Q: What does HSE06 give for Ga₂O₆Ru (space group Pna2₁)?
A: The cell volume per atom is 11.4 Å³/atom.

Task: estimate the r2SCAN+rVV10 result for Mn₂Nb (space group Fd3̄m).
Answer: cell volume per atom 14.0 Å³/atom

Task: estimate the r2SCAN+rVV10 result for dicopper trioxide (space group R3̄c).
Answer: cell volume per atom 9.3 Å³/atom

In the lab, MoO2 (P21/c) shows a volume of 10.83 Å³/atom (diffraction).
Task: estimate the r2SCANh result for monoclinic molybdenum(IV) oxide (space group P2₁/c).
Answer: cell volume per atom 10.9 Å³/atom

Task: estimate the r2SCAN+U result for NiO₆SiW (space group P1).
Answer: cell volume per atom 11.5 Å³/atom

Task: estimate the r2SCAN+rVV10 result for Se₅Sr₃Zr (space group C2/m).
Answer: cell volume per atom 28.8 Å³/atom

Task: estimate the r2SCAN+U result for BaCl₆Ni₂ (space group P3̄1m).
Answer: cell volume per atom 25.8 Å³/atom

Q: What does r2SCAN give for Cu₆Mn₅O₄Ti₁₃ (space group R3̄m)?
A: The cell volume per atom is 13.0 Å³/atom.

Task: estimate the r2SCAN result for SrAg3GaSe4 (space group I222).
Answer: cell volume per atom 23.6 Å³/atom

Q: What does r2SCAN give for Cr₂Ga₃Si (space group Cmmm)?
A: The cell volume per atom is 16.2 Å³/atom.

Task: estimate the r2SCAN result for LiNi8Si2 (space group Immm).
Answer: cell volume per atom 10.7 Å³/atom

Task: estimate the HSE06 result for Li4Tc2ON4 (space group Pmma).
Answer: cell volume per atom 9.6 Å³/atom

Q: What does r2SCAN give for GeTa₅ (space group C2/m)?
A: The cell volume per atom is 17.6 Å³/atom.

Task: estimate the r2SCAN result for Zr3Cd2B4 (space group P-3m1).
Answer: cell volume per atom 14.2 Å³/atom

Q: What does r2SCAN give for C₄Ga₅ (space group P1̄)?
A: The cell volume per atom is 14.9 Å³/atom.

Q: What does r2SCAN+U give for CrMoO₄ (space group I4₁md)?
A: The cell volume per atom is 10.6 Å³/atom.